Simulation summary

| Formula | Space group | System | Theory | Result | lab value |
|---|---|---|---|---|---|
| YbNiH₂ | P4/mmm | - | DFT-r2SCAN | E_form -0.48 eV per atom | - |
| InTi₄N₃ | P6̄m2 | - | r2SCAN, from the Fermi surface | average plasma frequency ωp 1.58 eV | - |
| CsAlH₅As₃O₁₂ | Cc | - | DFT-r2SCAN | ρ_calc 3.73 g/cm³; energy relative to competing phases -6 meV atom⁻¹; cohesive energy of the solid 4.23 eV per atom | CsAlH5As3O12 (monoclinic): density 3.756 g/cm³ (calculated from X-ray cell) |
| Sn2Sb3Te2 | R-3m | - | DFT-r2SCAN | spectral width of the hyperbolic region 0.00 eV; C* value in CIELAB colour space 2; L* colour parameter 90; a* -1; CIE 1976 colour parameter b* -2; minimum plasma energy over polarizations 5.72 eV | - |
| TiMo₂AlC₂ MAX phase | - | - | DFT-r2SCAN | electrical resistivity at 300 K 52.7 μΩ·cm | - |
| KLiHgS₂ | P3m1 | - | DFT-r2SCAN | magnetic moment per atom 0.00 Bohr magnetons per atom | - |
| WMoSe4 | Pmm2 | start: r²SCAN | GW (G₀W₀@r2SCAN) | computed E_gap 1.58 eV | Mo0.5W0.5Se2 (monolayer, P63/mmc): optical gap 1.63 eV (monolayer, 12 K, photoluminescence) |
| γ-stannous fluoride | P4₁2₁2 | - | DFT-r2SCAN | average volume per atom 18.3 Å3/atom | SnF2 (P212121): volume 18.11 Å³/atom (diffraction) |
| LiCuSb | R3̄m | - | DFT-r2SCAN | width of the transparency window above the lowest plasmon 0.00 eV; spectral width of the hyperbolic region 0.00 eV; C* value in CIELAB colour space 48; L* colour parameter 73; a* 9; CIE 1976 colour parameter b* 48 | - |
| BaAuTl₃ | I4mm | - | DFT-PBEsol | electrical resistivity at 300 K 40.9 μΩ·cm | - |
| K2MnSbCl | P4/nmm | - | DFT-HSE06 | computed minimum vertical gap between the valence and conduction bands 1.62 eV; computed fundamental gap including spin–orbit effects 1.53 eV | - |
| La₃ONS₂ | C2/m | - | DFT-r2SCAN | static k value 17.8 | - |